Calculated properties

compound  space group  case  theory  result  experiment
Y2GeSiO7  C2/m  C2/m site ordering, fraction of unlike pairs = 100%  HSE06@PBE  theoretical band gap 6.30 eV  -
L12 Ni3Fe  Pm-3m  under an applied pressure of 2.5 GPa  r²SCAN  mean density of states in a window of roughly ±0.2 eV centred on EF 0.594 states/eV per atom; Fermi velocity averaged over the Fermi surface 3.824 10⁵ m/s; spin polarisation near the Fermi level -56.89 %; largest atomic spin magnetic moment 3.154 μ_B  Ni3Fe (Pm-3m) at ambient pressure: ordered moment 2.75 μB (for Fe, neutron diffraction)